DFT results

According to PBE, a (10-10)-oriented trigonal NTa2 surface (P-3m1, trigonal) (13.4 Å film) has a work function Φ of 4.01 eV.

According to SCAN, a free-standing 2D crystal of trigonal GeSe2 (P-3m1, trigonal) (4 layers) (remark: doubtful) has a work function Φ of 5.80 eV.

According to PBEsol, the (110) surface of Mo (Im-3m) (11.1 Å film) has a work function Φ of 4.63 eV. In experiments on it, the work function is 4.95 eV ((110) face).

According to PBEsol, the (110) surface of Fe3Co2Ni (P4/mmm) (8.0 Å film) has a work function Φ of 4.92 eV.

At the PBE level, the (100) surface of HfNi2GaAs (I4mm) (3.8 Å film) shows a work function Φ of 3.89 eV.

At the rev-vdW-DF2 level, a (001)-oriented film of AuGa (about 9 Å thick) shows a work function Φ of 4.46 eV.

According to LDA, a free-standing 2D crystal of monoclinic MnPS3 (C2/m, monoclinic) (2 layers) (remark: not the ground state) has a work function Φ of 5.47 eV. As measured, MnPS3 (layered MPS3 structure, C2/m) has a work function of 5.45 eV (few layers, 13 layers, (001) face, ARPES secondary electron cutoff).

At the vdW-DF-cx level, a (0001)-oriented trigonal AlBiV surface (P3_112, trigonal) (7.2 Å film) shows a work function Φ of 3.94 eV.

According to PBE, a (010)-oriented orthorhombic GeSi3W2 surface (Amm2, orthorhombic) (9.2 Å film) has a work function Φ of 4.39 eV.

According to PBEsol, a (110)-oriented alpha-W surface (11.2 Å film) has a work function Φ of 4.90 eV. In the lab, the (110) surface of W (Im-3m) shows a work function of 5.25 eV ((110) face, clean surface).

According to PBEsol, a (11-20)-oriented rhombohedral Ge2NiPtTi2 surface (R3m, rhombohedral) (6.1 Å film) has a work function Φ of 4.34 eV.

At the r2SCAN level, a (010)-oriented monoclinic Sb2SeSn2Te4 surface (Cm, monoclinic) (9.1 Å film) shows a work function Φ of 4.57 eV.

According to revPBE, a (010) film of ZrSi (about 10 Å thick, with Pt for the outermost Zr) has a work function Φ of 4.94 eV.

According to AM05, a (001)-oriented C54 Si2Ti surface (Fddd, orthorhombic) (8.5 Å film) has a work function Φ of 3.43 eV. In the lab, Si2Ti (Fddd) shows a work function of 3.95 eV.

At the LDA level, the (110) surface of Heusler TiFe2Sn (Fm-3m) (8.4 Å film) (remark: doubtful) shows a work function Φ of 4.64 eV.

According to r2SCAN, a (11-20)-oriented AlB2-type B2Zr surface (P6/mmm, hexagonal) (4.7 Å film) has a work function Φ of 3.97 eV. As measured, B2Zr (P6/mmm) has a work function of 3.6 eV (thermionic emission).